Computed values

formula	symmetry	system	method	remark	ΔEf [eV per atom]	experimental value
Y6BiSe5	#12	-	DFT-LDA	doubtful: it includes the strain energy of another functional's geometry	-1.75	-
Ir3Ge	#140	-	PET-OMat-S (machine-learned potential)	-	-0.09	-
HgBi2	P-3m1	-	HSE06 hybrid DFT	doubtful: it includes the strain energy of another functional's geometry	0.05	-
Hf5Ru4Ni	#123	-	GAM	doubtful: it includes the strain energy of another functional's geometry	-0.65	-
Bi2O2Se	C2/c	-	SevenNet-l3i5+D3(BJ) (machine-learned potential)	-	-0.97	Bi2O2Se (I4/mmm): formation enthalpy -437.7 kJ/mol, or -0.9072 eV/atom (298 K, temperature dependence of measured decomposition pressure)
Mg4Pd5Bi4	#160	-	MS-B86bl	doubtful: it includes the strain energy of another functional's geometry	-0.52	-
Sn3Ge3Se4Te2	#8	-	rev-vdW-DF2	doubtful: it includes the strain energy of another functional's geometry	-0.29	-
NiPSe3	C2/m	sheet, 1 layer	PET-OMat-S (machine-learned potential)	not the ground state; doubtful: it includes the strain energy of another functional's geometry	-0.14	-
SrZn	#62	-	r2SCAN meta-GGA	-	-0.20	-
CaNi2In2	#139	-	GGA-PBEsol	-	-0.21	-
V2WRh	#123	-	r2SCAN+SOC	doubtful: it includes the strain energy of another functional's geometry	-0.21	-
V2MoO6	#136	-	WC	doubtful: it includes the strain energy of another functional's geometry	-2.37	-
Ni3Fe5	#65	-	WC	doubtful: it includes the strain energy of another functional's geometry	-0.01	-
Pt3ZnSb2	#63	-	r2SCAN+rVV10+SOC	-	-0.41	-
BiSbSe2Te	#11	2D form, 1 monolayer	DFT-LDA	-	-0.18	-
MgZnS2	#156	-	mBEEF	doubtful: it includes the strain energy of another functional's geometry	-1.25	-
Au4Ga3Sn3	P3m1	-	r2SCAN+SOC	-	-0.18	-
NbMoS2Se2	#12	-	HSE06+D3(BJ)	doubtful: it includes the strain energy of another functional's geometry	-0.98	-
Rb3KNa2Li2Te4	#42	-	PET-OMat-S (machine-learned potential)	-	-1.03	-
Mn2Ni10AlGa3	#38	-	GGA-PBEsol	-	-0.27	-
MnPtSeS3	#6	-	DFT-LDA	not the ground state; doubtful: it includes the strain energy of another functional's geometry	-0.45	-
TiMnO4	#13	-	GGA-PBEsol	not the ground state	-2.41	-
Ta3VIr2Co4	#38	-	SCAN+rVV10	doubtful: it includes the strain energy of another functional's geometry	-0.32	-
WRu5Si4	#123	-	r2SCAN+SOC	-	-0.54	-